Calculated properties

β-AlGaO₃ (space group No. 12), (010) plane strained biaxially by +1.2% by RPBE -> volume 10.9 Å³ per atom
γ-Li₃O₄V, uniaxial strain ε = -1.5% along [001] by PET-OMAD-S+D3(BJ) (machine-learned potential) -> volume 10.2 Å³ per atom [experiment: unstrained Li3O4V (Pmn21): volume 10.65 Å³/atom (diffraction)]
orthorhombic AlIn₄Sb₅ (space group No. 44) by PET-OMAD-S (machine-learned potential) -> volume 33.4 Å³ per atom
orthorhombic HfO₆Si₂ (space group No. 21) by MACE-MPA-0 (machine-learned potential) -> volume 17.1 Å³ per atom
tetragonal SeSn₂Te (space group No. 123), (100) plane strained biaxially by +0.75% by PBEsol -> volume 29.1 Å³ per atom
hexagonal Bi₂GaInO₆ (space group No. 187) by PBE -> volume 15.1 Å³ per atom
Ta2Nb2VN5 (space group C2/m) by PBEsol -> volume 10.2 Å³ per atom
trigonal AlAsGa₂Sb₂ (space group No. 156) by PET-OMAD-S (machine-learned potential) -> volume 26.7 Å³ per atom
orthorhombic GeNbSi₃W (space group No. 38), (100) plane strained biaxially by +2.4% by PET-OMat-S (machine-learned potential) -> volume 15.2 Å³ per atom
Ag5PS4Cl2 (space group Amm2), +1% uniaxial strain along [001] by r²SCAN -> volume 21.6 Å³ per atom [experiment: unstrained Ag5PS4Cl2 (Amm2): volume 21.53 Å³/atom (diffraction)]
cubic AgAlCoIr (space group No. 216) by PBE -> volume 14.2 Å³ per atom
Ti3IrSi4 (space group Pm) by r²SCAN -> volume 14.4 Å³ per atom
monoclinic CuInO₈W₂ (space group No. 3), uniaxial strain ε = +2% along [001] by PET-OMAD-S+D3(BJ) (machine-learned potential) -> volume 11.4 Å³ per atom [experiment: unstrained CuInO8W2 (C2/c): volume 11.68 Å³/atom (diffraction)]
rhombohedral BiClNb (space group No. 160) by PBE+D3(BJ) -> volume 23.4 Å³ per atom
cubic SmTe (space group No. 225) by PET-OMat-S (machine-learned potential) -> volume 31.0 Å³ per atom
tetragonal Cu₄O₄V (space group No. 82) by PBEsol -> volume 11.0 Å³ per atom
hexagonal La₂O₃, (0001) plane strained biaxially by -2.4% by PBE+D3(BJ) -> volume 15.9 Å³ per atom [experiment: unstrained La2O3 (Ia-3): volume 18.62 Å³/atom (diffraction)]
zinc-blende GeSi by PBE -> volume 22.0 Å³ per atom
hexagonal Co₃Fe (space group No. 187) by PBEsol -> volume 10.5 Å³ per atom
BaSrOTe (space group P4/mmm) by PBE -> volume 32.0 Å³ per atom
orthorhombic GeO₈Si₂Sn (space group No. 44) by PBE -> volume 9.7 Å³ per atom
LuCo3B2 (space group P6/mmm) by CHGNet 0.3.0 (machine-learned potential) -> volume 10.7 Å³ per atom [experiment: volume 10.77 Å³/atom (diffraction)]
monoclinic FeLi₂MnO₄ (space group No. 15) by PBE+U -> volume 9.5 Å³ per atom
orthorhombic Al₄Co₆TaTi (space group No. 25), (001) plane strained biaxially by -0.5% by PBE -> volume 12.4 Å³ per atom